Computed values

When Ru8CuAl7 in I4/mmm (+1.5% biaxial strain in the (001) plane, other dimensions held) is calculated with r2SCAN (remark: doubtful), the E(ε) − E(0) is 8.975 meV atom⁻¹.
We ran PBE on WTa3C4 in C2/m, no. 12 (C2/m site ordering, fraction of unlike pairs = 46%) and found that its formation energy per atom is -0.44 eV per atom.
We ran r2SCAN on L12 AgPt3 in Pm-3m, no. 221 (+1.5% (110) biaxial strain) and found that its DOS within ~0.2 eV of EF is 0.871 states/eV per atom, its E(ε) − E(0) is 6.950 meV atom⁻¹ and its direction-averaged in-plane stress σip (positive for tension) is 4.737 GPa.
When Ni3CoSi4 in R3, no. 146 (+2% axial strain along [0001] at fixed cross-section) is calculated with PBEsol, the average nearest-neighbour interatomic distance is 2.342 Å, the shortest Co–neighbor distance in the first coordination shell is 2.334 Å and the maximum distance from Co to its first-shell neighbors is 2.424 Å.
We ran PBE on Al2Mg3N4 in C2/c, no. 15 and found that its computed bandgap energy is 2.68 eV.
When bcc Pb is calculated with LAK, the DOS within ~0.2 eV of EF is 0.642 states/eV per atom and the Fermi velocity averaged over the Fermi surface is 11.94 10⁵ m/s.
We ran PW91 on Nd2O3 in P-3m1 and found that its largest single-site spin moment (m_max) is 2.979 μB. In the lab, it shows an ordered moment of 1.87 μB (trigonal A-type, ceramic, for Nd, 0.28 K, neutron powder diffraction).
We ran r2SCAN on VTaSe5 in I4mm, no. 107 (at a pressure of 4.5 GPa) and found that its DOS within ~0.2 eV of EF is 0.567 states/eV per atom.
When TiNbGe2Si2 in C2 (+1% uniaxial strain along [100]) is calculated with PBEsol, the average volume per atom is 15.0 Å³/atom.
We ran PBE on Ni3Pt2Fe3 in Pmmm, no. 47 and found that its cell parameter a is 3.688 Å, its b lattice parameter is 3.713 Å, its c-axis lattice parameter is 7.360 Å, its calculated density is 12.09 g/cm^3, its average nearest-neighbour interatomic distance is 2.603 Å and its shortest Fe–neighbor distance in the first coordination shell is 2.602 Å.
We ran LDA+U on ZnCr2O4 in Fd-3m (+2.4% biaxial strain in the (001) plane, other dimensions held) (remark: not the ground state) and found that its total magnetic moment per atom is 0.86 Bohr magnetons per atom.
When Zn2SeTe in P-4m2 is calculated with mBJ, the computed bandgap energy is 2.27 eV. In experiments on ZnSe0.5Te0.5 (alloy, F-43m), the band gap is 2.12 eV.
When GeSi3 in Pmn21 (+3% biaxial strain in the (010) plane) is calculated with PBEsol, the cell parameter a is 3.998 Å, the b lattice parameter is 7.660 Å, the c-axis lattice parameter is 5.647 Å, the calculated density is 3.013 g/cm^3, the average nearest-neighbour interatomic distance is 2.381 Å and the shortest Ge–neighbor distance in the first coordination shell is 2.417 Å.
When an ultrathin sheet of NbSSe is calculated with MS2, the DOS within ~0.2 eV of EF is 0.649 states/eV per atom.
We ran PBEsol+D3(BJ) on KLuS2 in R-3m (-3% biaxial strain in the (10-10) plane) and found that its E(ε) − E(0) is 15.46 meV atom⁻¹ and its direction-averaged in-plane stress σip (positive for tension) is -3.783 GPa.
When PtMn3Te4 in C2/m, no. 12 (spin polarization neglected) is calculated with LDA, the DOS within ~0.4 eV of EF is 1.115 states/eV per atom and the energy referenced to the solution from a ferromagnetic initial guess is 254.8 meV per Mn atom.
When ZnMg3O4 in R3m, no. 160 (-1% (0001) biaxial strain) is calculated with PBE, the average volume per atom is 9.7 Å³/atom.
When an ultrathin sheet of Au2Te2S is calculated with PBE, the DOS within ~0.2 eV of EF is 0.591 states/eV per atom.
When WO2 in Cmcm, no. 63 is calculated with PBEsol, the calculated density is 12.37 g/cm^3, the average nearest-neighbour interatomic distance is 2.100 Å, the cell parameter a is 5.066 Å, the b lattice parameter is 4.802 Å, the c-axis lattice parameter is 4.765 Å and the mean distance d_avg of the 7 nearest atoms from the W site is 2.116 Å. In the lab, WO2 (P21/c) shows a density of 11.05 g/cm³.
We ran HSE03 on TiNi4GeO8 in F-43m, no. 216 and found that its total magnetic moment per atom is 0.57 Bohr magnetons per atom.
We ran PBEsol on CsMnCl3 in R-3m (-3% uniaxial strain along [1-100]) (remark: not the ground state) and found that its mean transverse strain ε_trans is 0.819 %.
We ran SevenNet-l3i5 (machine-learned potential) on GaPdLi2 in F-43m, no. 216 and found that its average volume per atom is 14.3 Å³/atom.
When BSb in F-43m is calculated with PBE, the average volume per atom is 18.3 Å³/atom.
We ran PBE on MgZn2 in C2/c and found that its DOS within ~0.2 eV of EF is 0.253 states/eV per atom.